Calculated properties

Calculations on Hf₂ZrVSi₄ (Pmm2) with PET-MAD-S 1.6 (machine-learned potential) yield a mean atomic volume of 17 Å3/atom. Calculations on Al2B2N3P (Cm) with PBEsol yield a mean atomic volume of 11 Å3/atom. Calculations on ZrSnSSe₃ (P3m1) ((0001) plane strained biaxially by -1%) with LDA yield a mean atomic volume of 24 Å3/atom. With PBE, we obtain for ordered Sc₀.₅Ga₀.₂₅Al₀.₂₅N (C2/m) a mean atomic volume of 10 Å3/atom. Calculations on Al4PAs3 (Pmm2) (+1% biaxial strain in the (001) plane) with PBEsol yield a mean atomic volume of 22 Å3/atom. With PBEsol, we obtain for ordered Ge₀.₅Si₀.₅O₂ (P6₃mc) a mean atomic volume of 19 Å3/atom. With PBE, we obtain for SnC (P6₃mc) a mean atomic volume of 16 Å3/atom. With rev-vdW-DF2, we obtain for AlBN₂ (Pmmn) (at 2 GPa) a mean atomic volume of 9 Å3/atom. With PBEsol, we obtain for HfMoN2 (P4/mmm) a mean atomic volume of 11 Å3/atom. With PET-MAD-S 1.6 (machine-learned potential), we obtain for PdIrGe (P6₃/mmc) a mean atomic volume of 14 Å3/atom. With MACE-MPA-0 (machine-learned potential), we obtain for ordered Sr₀.₅Ca₀.₅Cd₂Sb₂ (P-3m1) ((0001) plane strained biaxially by +1%) a mean atomic volume of 31 Å3/atom. Calculations on ordered Sc₀.₅Al₀.₅N (P4/mmm) ((100) plane strained biaxially by -2.4%) with PBEsol yield a mean atomic volume of 10 Å3/atom. With PBEsol, we obtain for PdZnP₄ (Pc) a mean atomic volume of 17 Å3/atom. With LDA, we obtain for PdSi (Pm-3m) a mean atomic volume of 14 Å3/atom. In the lab, PdSi (Pnma) shows a volume of 14.65 Å³/atom (diffraction). With r2SCAN, we obtain for ordered YIn₀.₅Ga₀.₅O₃ (P-6m2) (uniaxial strain ∥ [11-20]: +1%) a mean atomic volume of 13 Å3/atom. With r2SCAN, we obtain for Cu₂S (Pn-3m) a mean atomic volume of 20 Å3/atom. When Cu2S (P43212) is measured, the volume is 15.02 Å³/atom (diffraction).